Q: What does r2SCAN give for η-Ti3Cu3O?
A: The volume is 12.4 Å^3/atom.
In experiments on it, the volume is 12.68 Å³/atom (diffraction).

Task: estimate the LDA result for hexagonal Zr4SiC3 (P6_3/mmc, no. 194).
Answer: volume 14.1 Å^3/atom

Q: What does r2SCAN+U give for orthorhombic CrO2 (Pnma, no. 62)?
A: The volume is 10.4 Å^3/atom.
Measurements on CrO2 (P42/mnm) find a volume of 9.50 Å³/atom (diffraction).

Task: estimate the optB86b-vdW result for orthorhombic MgGa2SiN4 (Pmn2_1, no. 31).
Answer: volume 11.2 Å^3/atom

Task: estimate the PBEsol result for rhombohedral CoNiSi4 (R-3m, no. 166).
Answer: volume 12.6 Å^3/atom

Q: What does r2SCAN+U give for triclinic Li2ZnW2O8 (P-1, no. 2)?
A: The volume is 10.5 Å^3/atom.

Q: What does r2SCAN+rVV10 give for tetragonal K5CuO2S (P4/mmm, no. 123)?
A: The volume is 25.9 Å^3/atom.

Q: What does PBEsol give for tetragonal Hf5Si4 (P4_12_12, no. 92)?
A: The volume is 17.4 Å^3/atom.

Q: What does r2SCAN give for orthorhombic MnIrSi (Pnma, no. 62)?
A: The volume is 14.2 Å^3/atom.

Task: estimate the PBEsol result for NaNiAsO4 (R-3).
Answer: volume 13.2 Å^3/atom

Q: What does r2SCAN give for MgCu4Sn (F-43m)?
A: The volume is 14.2 Å^3/atom.

Q: What does r2SCAN+rVV10 give for spinel Y2MgSe4?
A: The volume is 27.8 Å^3/atom.

Task: estimate the r2SCAN result for monoclinic SrTa44B90 (C2/m, no. 12).
Answer: volume 9.2 Å^3/atom

Task: estimate the HSE06 result for triclinic Ca7HgGe16O40 (P1, no. 1).
Answer: volume 11.4 Å^3/atom

Task: estimate the r2SCAN+rVV10 result for La6GaSi2 (Immm).
Answer: volume 29.8 Å^3/atom

Q: What does r2SCAN+rVV10 give for orthorhombic K2PdF5 (Cmcm, no. 63)?
A: The volume is 17.3 Å^3/atom.

Task: estimate the r2SCAN result for tetragonal YCoGe (P4/nmm, no. 129) (nonmagnetic calculation).
Answer: volume 18.0 Å^3/atom

Q: What does PBEsol give for Ti3AlC2 (P63/mmc)?
A: The volume is 12.4 Å^3/atom.

Q: What does r2SCAN+rVV10 give for tetragonal La16MnCu15Sb32 (I-42m, no. 121)?
A: The volume is 24.9 Å^3/atom.

Q: What does r2SCAN+U+rVV10 give for triclinic LaBi3Ni4O12 (P1, no. 1)?
A: The volume is 11.7 Å^3/atom.

Task: estimate the r2SCAN+rVV10 result for La4Au2O (Fd-3m).
Answer: volume 25.3 Å^3/atom

Q: What does r2SCAN give for tetragonal Cs3IO5 (P4/nmm, no. 129)?
A: The volume is 22.4 Å^3/atom.

Task: estimate the r2SCAN+rVV10 result for tetragonal Ca2Sb (I4/mmm, no. 139).
Answer: volume 31.2 Å^3/atom
Experiment gives Ca2Sb (I4mm) a volume of 30.04 Å³/atom (diffraction).

Task: estimate the r2SCAN result for monoclinic AuGeAs (C2, no. 5).
Answer: volume 21.8 Å^3/atom

Q: What does r2SCAN+U give for triclinic KNa2BaFeTi3Si4O18 (P1, no. 1)?
A: The volume is 12.7 Å^3/atom.

Task: estimate the r2SCAN result for rhombohedral NaBiTe2 (R-3m, no. 166).
Answer: volume 33.0 Å^3/atom

Task: estimate the r2SCAN+rVV10 result for In2TeSe (P-6m2).
Answer: volume 32.5 Å^3/atom

Task: estimate the r2SCAN result for rhombohedral Ti4C3Bi (R-3m, no. 166).
Answer: volume 13.1 Å^3/atom

Task: estimate the r2SCAN result for monoclinic Ag16Be7PdGe8S32 (C2, no. 5).
Answer: volume 19.9 Å^3/atom

Task: estimate the r2SCAN result for Sr3La(CN2)2F5 (Cm).
Answer: volume 14.4 Å^3/atom

Task: estimate the r2SCAN+rVV10 result for Hg2ZnTe2S (Cmc21).
Answer: volume 28.9 Å^3/atom

Task: estimate the r2SCAN result for orthorhombic K2MgTe2 (Ibam, no. 72) (nonmagnetic calculation).
Answer: volume 37.9 Å^3/atom